First-principles data

K₃CuO₂ (Ibam, #72) | SevenNet-l3i5 (machine-learned potential) | energy of formation: -0.99 eV/atom
BaScAgTe₂Se (Cmcm, #63) | DFT (PBEsol) | volume: 27.4 Å³/atom
CoWN2 (P63mc) | r2SCAN meta-GGA (remark: not the ground state) | density: 10.83 g/cm³ | mean distance to the nearest neighbour: 1.983 Å | lattice constant a: 2.893 Å | lattice constant c: 11.46 Å | mean distance from the W site to its 6 nearest neighbours: 2.094 Å
LaCd2 (P6/mmm) | r2SCAN meta-GGA | density of states within about 0.4 eV of the Fermi level: 0.724 states/eV per atom
ZrCoNiSi₂ (I4̄m2, #119), -2% uniaxial strain along [001] | AM05 | net moment: 0.10 μB/atom
Pt (Fm-3m) | HSEsol | calculated band gap: 0.00 eV; vs expt.: band gap 0 eV (a metal, no gap)
zinc blende gallium arsenide (F4̄3m, #216), +2.25% shear strain between [001] and [110] | N12-SX | calculated band gap: 1.29 eV; vs expt.: unstrained GaAs (zincblende, F-43m): band gap 1.4 eV
Ba4SnSiO8 (Pm) | r2SCAN meta-GGA | calculated band gap: 3.83 eV
SrZn3Si (I4mm) | HSE06 hybrid DFT | volume: 19.8 Å³/atom
Li5Ni (P-62m) | DFT (PBEsol) | density of states within about 0.2 eV of the Fermi level: 0.386 states/eV per atom | shear modulus (Hill average): 8.97 GPa | Young's modulus (Hill average): 24.09 GPa | elastic constant C11: 34.81 GPa | elastic constant C12: 23.37 GPa | elastic constant C13: 15.23 GPa
Au4Cu (I4/mmm) | TM | density of states within about 0.2 eV of the Fermi level: 0.297 states/eV per atom
Ga2AsSb (P-4m2), +2.25% biaxial strain in the (001) plane | DFT (PBEsol) | volume: 26.1 Å³/atom
YHfGe (P4/nmm) | PET-OMat-S (machine-learned potential) | elastic constant C44: 47.51 GPa | Poisson's ratio (Hill average): 0.289 | longitudinal speed of sound in a polycrystal: 4.079 km/s | transverse speed of sound in a polycrystal: 2.223 km/s | elastic Debye temperature: 260.5 K
La₂OTe₂ (Ibam, #72) | DFT (PBEsol) | bulk modulus: 63 GPa
Al₃AsSb₂ (P4̄m2, #115) | r2SCAN meta-GGA | hole mass (harmonic mean over directions): 0.223 m_e
Sc₈Se₇S₅ (C2, #5) | MACE-MPA-0 (machine-learned potential) | energy of formation: -1.80 eV/atom
Pt2SeS (Fmmm) | GLLB-SC | calculated smallest direct gap: 0.588 eV
LaCuZnAl₂ (I4̄m2, #119) | HSE06 hybrid DFT | elastic constant C33: 126.2 GPa | elastic constant C44: 39.59 GPa | Poisson's ratio (Hill average): 0.257
MgCdZnSe₃ (P3m1, #156) | DFT (PBEsol) | volume: 25.5 Å³/atom
Be₂Zn₃Se₄Te (R3m, #160) | DFT (PBEsol) (remark: without LO-TO splitting) | top optical phonon: 541 cm-1
Cu₃TaS₃Te (R3m, #160), +2.25% shear strain between [0001] and [1-100] | HSE06 hybrid DFT | calculated smallest direct gap: 3.065 eV | energy relative to the unstrained cell: 1.046 meV/atom | shear stress: 0.649 GPa
ScW₅ (Cmmm, #65) | HSE06 hybrid DFT | elastic Debye temperature: 291.5 K
BaSn2N2 (R-3m) | r2SCAN+D3(BJ) | volume: 19.5 Å³/atom
Co₂ZnGe (Cmmm, #65) | r2SCAN meta-GGA | density of states within about 0.4 eV of the Fermi level: 0.574 states/eV per atom | highest zone-centre vibration of the computed cell: 282.4 cm⁻¹
CsLiTe (P4/nmm) | DFT (PBEsol) | elastic constant C13: 11.70 GPa | elastic constant C33: 26.95 GPa | elastic constant C44: 6.66 GPa | Poisson's ratio (Hill average): 0.265 | longitudinal speed of sound in a polycrystal: 2.646 km/s | transverse speed of sound in a polycrystal: 1.496 km/s
Mo₂IrNi (P4/mmm, #123) | rMS-RPBEl | density of states within about 0.2 eV of the Fermi level: 0.686 states/eV per atom | mean Fermi velocity: 4.161 10⁵ m/s
MgCdS₂ (R3m, #160) | HSE12 | calculated band gap: 3.29 eV
K₂Li₂SSe (P4mm, #99) | PET-OMAD-S (machine-learned potential) | volume: 22.4 Å³/atom
CaIrNiP₂ (I4̄m2, #119) | DFT (PBEsol) | lowest optical phonon at the zone centre (negative if imaginary): 94.05 cm⁻¹
SnSi3Ge4 (Pm) | r2SCAN meta-GGA | energy of formation: 0.06 eV/atom
Zr₃V₃C₂N₄ (P3m1, #156) | r2SCAN+SOC | density of states within about 0.4 eV of the Fermi level: 0.514 states/eV per atom
Pt₂AuAl (P4/mmm, #123) | HSE06 hybrid DFT | energy of formation: -0.68 eV/atom